Simulation summary

We ran DFT (PBEsol) on Ba2ScNbO6 in P4/mmm and found that its crystallographic density D<sub>x</sub> is 6.123 g/cm^3, its average nearest-neighbour interatomic distance is 2.162 angstrom, its length of lattice vector a is 4.089 angstrom, its cell length c is 8.249 angstrom and its average distance from the Ba site to its 12 nearest neighbors is 2.906 angstrom.
We ran MACE-MPA-0 (machine-learned potential) on orthorhombic Ru<sub>3</sub>NiCuAl<sub>3</sub> in Amm2 ((001) plane strained biaxially by -0.5%) and found that its mean atomic volume is 13.1 Å^3/atom.
When orthorhombic MnNbS<sub>4</sub> in Amm2 is calculated with DFT (LDA), the density of electronic states g(E) within roughly 0.4 eV on either side of the Fermi level is 0.575 states/eV per atom and the max. atomic spin moment m<sub>s</sub> is 2.067 μB.
When monoclinic Ge<sub>4</sub>SSe<sub>2</sub>Te in Pm (+3.6% uniaxial deformation along [100]) is calculated with DFT (LDA), the hole effective mass m<sub>h</sub>* harmonically averaged over directions is 0.745 m0.
When orthorhombic FeCo<sub>2</sub>Ni<sub>4</sub>Zn in Pmm2 is calculated with DFT (PBEsol), the mean atomic volume is 10.7 Å^3/atom.
When theta-tantalum nitride ((0001) plane strained biaxially by +1%) is calculated with CHGNet 0.3.0 (machine-learned potential), the wavenumber of the lowest-lying optical phonon at the Brillouin zone centre (negative if imaginary) is 383.2 cm-1.
We ran DFT (PBEsol) on tetragonal Pb<sub>2</sub>Zr<sub>2</sub>Ni<sub>3</sub>O<sub>8</sub> in I4/mmm and found that its computed band-gap energy is 0.00 eV.
We ran DFT (LDA) on tetragonal Cu<sub>2</sub>NI in I-4m2 and found that its mean atomic volume is 18.8 Å^3/atom.
We ran PET-OMat-S (machine-learned potential) on trigonal Al<sub>2</sub>Cu in P-3m1 ((11-20) plane strained biaxially by +3%) and found that its elastic strain energy is 13.64 meV per atom and its average in-plane stress (tensile positive) is 4.929 GPa.
When CrNiSe2 in P-3m1 (-0.8% uniaxial strain along [1-100]) is calculated with DFT (PBEsol), the density of electronic states g(E) within roughly 0.2 eV on either side of the Fermi level is 0.622 states/eV per atom, the spin polarisation near the Fermi level is 52.43 %, the max. atomic spin moment m<sub>s</sub> is 2.580 μB, the elastic strain energy is 0.267 meV per atom and the axial stress under uniaxial loading (tensile positive) is -0.796 GPa.
We ran DFT (LDA) on ZrHfSiGe in Pmm2 and found that its density of electronic states g(E) within roughly 0.2 eV on either side of the Fermi level is 0.376 states/eV per atom.
When a sheet of SnO2 (+2% uniaxial strain in its plane, at right angles to a shortest lattice vector) is calculated with vdW-DF2 (remark: doubtful), the hole effective mass m<sub>h</sub>* harmonically averaged over directions is 4.195 m0.
We ran DFT (r2SCAN) on Al4Se3S in P3m1 and found that its computed band-gap energy is 1.54 eV.
When B2 platinum manganese is calculated with DFT (PBEsol) (remark: not the ground state), the mean atomic volume is 14.6 Å^3/atom. Measurements on MnPt (P4/mmm) find a volume of 14.66 Å³/atom (diffraction).
When orthorhombic Ge<sub>2</sub>CO<sub>6</sub> in C222 is calculated with DFT (PBEsol), the formation energy from the elements is -1.34 eV per atom.
We ran RPBE on monoclinic MgZn<sub>2</sub>O<sub>3</sub> in Cm and found that its hole effective mass m<sub>h</sub>* harmonically averaged over directions is 0.697 m0.